{"compound": "ordered SrHf₀.₅Zr₀.₅O₃", "space_group": "P4/mcc, #124", "method": "PBEsol", "effective mass of electrons [m_0]": 0.67}
{"compound": "Ni4GeSi3", "space_group": "R3", "system": "+1% biaxial strain in the (0001) plane, other dimensions held", "method": "PW91", "average DOS within approximately ±0.2 eV of the Fermi level [states/eV per atom]": 0.366}
{"compound": "BiTaC₂", "space_group": "R3m, #160", "method": "PBE0", "theoretical min. direct gap [eV]": 2.352}
{"compound": "ordered Ge₀.₂₅Si₀.₇₅", "space_group": "P2₁/m, #11", "system": "pressurized to 1.5 GPa", "method": "GW (G₀W₀@PBE)", "theoretical band gap E_g [eV]": 0.7}
{"compound": "Sn₂GePb₂", "space_group": "Imm2, #44", "method": "LDA", "cell volume per atom [Å^3/atom]": 34}
{"compound": "zinc-blende GaSb", "space_group": "F-43m", "system": "+3% uniaxial strain along [111]", "method": "LDA", "lowest zone-center optical phonon frequency (negative if imaginary) [cm-1]": 219.6}
{"compound": "Ta2TiCN2", "space_group": "Cm", "method": "PW91", "remark": "doubtful: it includes the strain energy of another functional's geometry", "enthalpy of formation [eV atom⁻¹]": -0.9}
{"compound": "SiO₂", "space_group": "C2, #5", "system": "-3% strain along [010], no Poisson relaxation", "method": "optB88-vdW", "theoretical min. direct gap [eV]": 6.439, "measured": "unstrained SiO2 (P42/mnm): optical gap 8.75 eV (single crystal, 290 K, optical absorption threshold)"}
{"compound": "NbZrS₂Te₂", "space_group": "P6̄m2, #187", "method": "rVV10", "average DOS within approximately ±0.2 eV of the Fermi level [states/eV per atom]": 1.059}
{"compound": "Y₃ScO₆", "space_group": "R3, #146", "system": "biaxially strained by +0.5% in the (101̄0) plane", "method": "PBEsol", "unit-cell edge length a [Å]": 5.636, "c-axis length [Å]": 14.76, "density ρ [g/cc]": 4.981, "average distance from each atom to its closest neighbor [Å]": 2.160, "shortest O nearest-neighbour distance [Å]": 2.094, "largest O–ligand distance in the first coordination shell [Å]": 2.346}
{"compound": "LaNi2Ge2", "space_group": "I4/mmm", "system": "at 8 GPa", "method": "LDA", "unit-cell edge length a [Å]": 4.058, "c-axis length [Å]": 9.461, "density ρ [g/cc]": 8.558, "average distance from each atom to its closest neighbor [Å]": 2.473, "avg. NN distance at the Ni site (4 neighbors) [Å]": 2.312, "measured": "LaNi2Ge2 (CeAl2Ga2 type, I4/mmm) at ambient pressure: a = 4.187, c = 9.918 Å"}
{"compound": "GeC₅", "space_group": "P3m1, #156", "system": "+2.4% biaxial strain parallel to (0001), zero out-of-plane strain", "method": "r2SCAN", "harmonic average of the effective mass of holes over crystal directions [m_0]": 0.407, "elastic strain energy [meV per atom]": 18.80, "⟨σ_∥⟩ (tension positive) [GPa]": 15.74}
{"compound": "TiO2", "space_group": "P42/mnm", "system": "on the lattice of GeO2", "method": "GW (G₀W₀@PBE)", "theoretical min. direct gap [eV]": 3.374, "measured": "unstrained TiO2 (rutile, P42/mnm): smallest direct gap 3.2 eV"}
{"compound": "Mn₆InSb", "space_group": "P6̄m2, #187", "system": "AFM stacking of FM (0001) layers", "method": "LDA", "average DOS within approximately ±0.2 eV of the Fermi level [states/eV per atom]": 0.813, "spin polarisation in the vicinity of the Fermi level [%]": -18.14, "maximum spin magnetic moment on a single atom [μB]": 1.901}
{"compound": "Cd₂ZnS₃", "space_group": "I4̄m2, #119", "method": "Stillinger-Weber (force field)", "cell volume per atom [Å^3/atom]": 23}
{"compound": "ordered Sc₀.₇₅Al₀.₂₅N", "space_group": "Pmmm, #47", "method": "r2SCAN", "theoretical band gap E_g [eV]": 0.7}